DFT results

AgO4I (100) (space group I-42m), 10.4 Å thick layer by GGA-PBEsol -> CBM depth below vacuum 6.43 eV
NaCl-type lutetium nitride by GGA-PBEsol (remark: doubtful: the gap is so narrow that the bands may be crossed or inverted) -> computed smallest valence-to-conduction band gap at the same k-point 0.608 eV [experiment: smallest direct gap = 1.55 eV (optical absorption edge)]
tetragonal WSi2 (space group I4/mmm), (001) surface, 3.9 Å film by PW91 -> work function Φ 4.50 eV [experiment: WSi2 (I4/mmm): work function = 4.7 eV (approximate mid-value of reported values)]
In2Ga2AsSb3 (space group P1), Al substituting for Ga (next to 4 Sb), 1 in 8 by r²SCAN -> ΔE_sub -0.07 eV
Ti2PtNiGe2 (11-20) (space group R3m), 8.1 Å thick layer by GGA-PBEsol -> CBM depth below vacuum 4.16 eV
WSSe (space group R3m), nanosheet, 3-layer slab by WC (remark: doubtful) -> E_vac − E_VBM 4.06 eV
WMo2ReS8, Nb atom occupying a Mo lattice site (site 2 of 2) in a sheet, Nb doping level: 25% by GGA-PBE -> z_max − z_min of the atomic positions 3.284 Å, doped-site bond distance d_avg, averaged over the 6 nearest neighbours 2.453 Å, areal strain based on area per atom -1.782 %
manganese phosphorus trisulfide (space group C2/m), Mg atom occupying a Mn lattice site, on 1 of 6 sublattice sites by LDA -> net spin magnetization integrated over the cell 5 Bohr magnetons, largest local magnetic moment (spin contribution) 4.550 Bohr magnetons
beta-TaNO (001), 7.7 Å thick layer by GGA-PBE -> γ_surf 1.57 J/m^2
NiZnSn2 (space group P-3m1) by LDA (remark: without LO-TO splitting) -> highest optical phonon frequency at Γ 241 cm-1
marcasite iron ditelluride (space group Pnnm), neutral vacant Fe site, 24-atom supercell by r²SCAN -> average nearest-neighbor outward relaxation at the defect site 0.047 Å, maximum change in position of a host atom 0.075 Å
AlBiO3 (space group R-3) by PBE+D3(BJ) (remark: doubtful: it includes the strain energy of another functional's geometry) -> formation energy -2.06 eV/atom
PbCdSSe (11-20) (space group R3m), 4.1 Å thick layer by GGA-PBEsol -> computed smallest valence-to-conduction band gap at the same k-point 2.152 eV
Al2PAs (space group R3m), neutral Al interstitial, 28-atom cell, chemical potentials of the pure elements by LDA (remark: doubtful: it includes the strain energy of another functional's geometry) -> formation energy 2.99 eV
BiSbSeTe2 (space group R3m), sheet, 2 layers by rev-vdW-DF2 (remark: doubtful) -> CBM depth below vacuum 4.72 eV
alpha-quartz silica by r2SCAN+D3(BJ) -> computed largest eigenvalue gap in the neighborhood of the Fermi level 6.320 eV, computed electronic gap between occupied and empty levels 6.320 eV [experiment: band gap = 9.0 eV (quartz, approximate)]
AlBN2 (space group P3m1), Si atom occupying a B lattice site (site 1 of 4), Si doping level: 25% by GGA-PBEsol -> computed largest eigenvalue gap in the neighborhood of the Fermi level 3.315 eV, computed electronic gap between occupied and empty levels 0.000 eV
In2PSb (space group R-3m) by GGA-PBE -> N(E) within ~0.2 eV of EF 0.493 states/eV per atom, mean Fermi speed 7.702 10⁵ m/s, modulus of rigidity (Hill average) 20.62 GPa, E_Hill 55.14 GPa, elastic stiffness constant C11 84.17 GPa, elastic stiffness constant C12 45.70 GPa
bct tin (space group I4/mmm), As on a lattice site, on 1 of 32 sublattice sites by GGA-PBE -> N(E) within ~0.4 eV of EF 0.485 states/eV per atom
ZrTiSe4, nanosheet by LDA -> work function Φ 5.45 eV
Sc4InAlN6 (space group Cm), Cd atom occupying a Sc lattice site (site 4 of 4), Cd doping level: 25% by r²SCAN -> computed largest eigenvalue gap in the neighborhood of the Fermi level 2.225 eV, computed electronic gap between occupied and empty levels 0.000 eV
WReS2TeSe (space group Pm) by PBE+D3(BJ) -> volumetric mass density 9.127 g cm⁻³, nearest-neighbor distance averaged over all atoms 2.470 Å, a 5.642 Å, b-axis lattice constant 3.221 Å, c-axis lattice parameter 12.83 Å, β angle of the conventional unit cell 90.87 °
HfNiSi2 (space group Pmn21), (100) surface, 7.7 Å film by r²SCAN (remark: doubtful: it includes the strain energy of another functional's geometry) -> γ_surf 1.43 J/m^2
W2MoSi6 (001) (space group Immm), 19.4 Å thick layer by SevenNet-0 (machine-learned potential) -> γ_surf 1.91 J/m^2
HfSSe (space group Cm), nanosheet, layer number N = 1 by PET-OMat-S+D3(BJ) (machine-learned potential) -> formation energy -1.42 eV/atom
Ni3Al5 (space group C2/m), neutral vacant Al site (next to 6 Al and 6 Ni), 32-atom supercell, Al-rich conditions by LDA (remark: doubtful: it includes the strain energy of another functional's geometry) -> formation energy 1.02 eV
PdNi (11-20) (space group R-3m), 6.6 Å thick layer by MACE-MPA-0 (machine-learned potential) -> γ_surf 1.69 J/m^2
rhombohedral bismuth ferrite (space group R3c) by GGA-PBEsol -> largest local magnetic moment (spin contribution) 3.389 Bohr magnetons [experiment: ordered moment = 3.75 μB (R3c, for Fe)]
SnGeS3 (space group P21/c), sheet, 2 layers by rev-vdW-DF2 -> E_vac − E_VBM 5.72 eV
YTiSi (100) (space group P4/nmm), 6.1 Å thick layer by r²SCAN (remark: doubtful) -> net magnetization 0.41 μB/atom
BaCa (space group Pm-3m) by PET-OMat-S (machine-learned potential) -> formation energy 0.03 eV/atom
potassium bismuth sulfide (10-10) (space group R-3m), 7.2 Å thick layer by GGA-PBEsol (remark: doubtful: it includes the strain energy of another functional's geometry) -> γ_surf 0.55 J/m^2